Computed values

crystal; symmetry; system; theory; remark; result; experiment
Bi1 Nb1 O4; Cmc21, #36; -1.5% (001) biaxial strain; r2SCAN; -; atomic volume 13.6 Å³ per atom; unstrained Bi1 Nb1 O4 (P-1): volume 13.55 Å³/atom (diffraction)
rutile-type NiF2; -; -; r2SCAN; not the ground state; calculated bandgap 2.50 eV; band gap 9.0 eV
Cr1 Pd6 Y1; P4/mmm, #123; -; PBEsol; not the ground state; "D_calc 10.48 g/cm^3; average nearest-neighbor distance 2.728 Å; a-axis lattice constant 3.964 Å; c lattice constant 7.864 Å; Pd-site bond length averaged over the 12 nearest neighbours 2.796 Å"; -
C2 In2 V1 Zr3; P3m1, #156; -; PBEsol; -; formation enthalpy -0.65 eV per atom; -